r²SCAN predicts that Ac2SeTeCl2 (P-3m1) has a volume of 30 Å³ per atom. When CoInLa3S7 (P63) is measured, the volume is 23.24 Å³/atom (173 K, diffraction). GGA-PBEsol predicts that CoInLa₃S₇ (P6₃, hexagonal) (NSP calculation) has a volume of 22 Å³ per atom. GGA-PBEsol gives CsCuIrCl6 (P312) a volume of 29 Å³ per atom. Experimentally, unstrained CMnO3 (R-3c) has a volume of 10.32 Å³/atom (diffraction). MACE-MPA-0 (machine-learned potential) gives rhodochrosite (CMnO₃) ([0001] axis strained uniaxially by -1%) a volume of 11 Å³ per atom. GGA-PBEsol gives Mg₂PbS₃ (P3m1, trigonal) a volume of 26 Å³ per atom. SevenNet-l3i5 (machine-learned potential) gives AgBa₂KSb₂ (P-6m2, hexagonal) a volume of 37 Å³ per atom. Experimentally, CdSe (P63mc) has a volume of 28.05 Å³/atom (diffraction). GGA-PBEsol gives CdSe (P63/mmc) a volume of 23 Å³ per atom. HSE gives S₃Sc₂ (Fddd, orthorhombic) (+2.4% equibiaxial strain in (001)) a volume of 22 Å³ per atom.